Calculated properties

With mBEEF, we obtain for ordered Ga0.5Al0.5P (P-4m2) a mean atomic volume of 20.4 Å³ per atom.
Calculations on In2Ga2PSb3 (P3m1) (uniaxial strain ε = +1.6% along [0001]) with DFT (PBEsol) yield a mean atomic volume of 29.6 Å³ per atom.
Calculations on CsSbCl6 (R-3) with DFT (PBEsol) yield a mean atomic volume of 30.2 Å³ per atom.
In the lab, ScCu2Ga (Fm-3m) shows a volume of 14.59 Å³/atom (diffraction). With TM, we obtain for intermetallic ScCu2Ga (P4/mmm) a mean atomic volume of 14.8 Å³ per atom.
Calculations on LaPdSi (I41md) with r2SCAN+SOC yield a mean atomic volume of 22.4 Å³ per atom.
When CuI (F-43m) at ambient pressure is measured, the volume is 27.74 Å³/atom (diffraction). With r2SCAN+D3(BJ), we obtain for marshite (copper iodide) (under 0.5 GPa pressure) a mean atomic volume of 26.4 Å³ per atom.
In the lab, VTe2 (C2/m) shows a volume of 24.47 Å³/atom (diffraction). Calculations on VTe2 (P-3m1) with rVV10 yield a mean atomic volume of 26.6 Å³ per atom.
Calculations on the titanium tantalum nitride TiTa2N (P4/nmm) with SCAN+rVV10 yield a mean atomic volume of 13.8 Å³ per atom.
Calculations on intermetallic BaPtZn2Sn (I4mm) with MS0 yield a mean atomic volume of 23.0 Å³ per atom.
In the lab, unstrained ZrSi2 (Cmcm) shows a volume of 16.79 Å³/atom (diffraction). With DFT (PBEsol), we obtain for C49 zirconium disilicide (uniaxial strain ε = +1.5% along [100]) a mean atomic volume of 16.4 Å³ per atom.
Calculations on Nb5C2N3 (P-6m2) with HISS yield a mean atomic volume of 10.8 Å³ per atom.
When unstrained WS2 (R3m) is measured, the volume is 17.74 Å³/atom (diffraction). Calculations on rhombohedral tungsten disulphide ((0001) biaxial strain, ε = +4.5%) with r2SCAN+D3(BJ) yield a mean atomic volume of 19.2 Å³ per atom.